Computed values

compound; space group; system; theory; average volume per atom [Å³ per atom]; measured
Sn₅In₃Au₄; P4̄m2; -; DFT (r2SCAN); 24.7; -
U2WOs2; Cmcm; no spin; DFT (r2SCAN); 17.6; -
GaAl2P3; P3m1; -; r2SCANh; 20.4; -
PaP₂; P4/nmm; -; DFT (r2SCAN); 19.6; -
CsHSO₄; P1; -; DFT (r2SCAN); 16.3; CsHSO4 (P21/c): volume = 16.31 Å³/atom (diffraction)
CsSm2CuSe4; Cmcm; -; DFT (PBE); 28.8; volume = 27.88 Å³/atom (diffraction)
InAgS₂; R3̄m; -; r2SCANh; 19.9; volume = 19.76 Å³/atom (diffraction)
Cs7Ni2F11; I4/mmm; -; DFT (PBEsol); 20.3; -
Tl₂S; P3̄m1; -; r2SCAN+rVV10; 30.0; volume = 28.71 Å³/atom (diffraction)
Y₃O₃BrCl₂; Pmmn; -; DFT (r2SCAN); 19.0; -
NaLi2YP2; P-3m1; -; DFT (PBEsol); 17.2; -
B3O4F; P21/c; -; DFT (r2SCAN); 12.4; -
Bi₂Sr₂Ba; P3̄m1; -; r2SCAN+rVV10; 43.8; -
MnPdHg8; Pm-3m; -; DFT (r2SCAN); 25.3; -
ArFe₂F₆; Fd3̄m; -; r2SCAN+rVV10; 15.2; -
Pd₇As₂Te₂; Imm2; -; DFT (r2SCAN); 17.6; -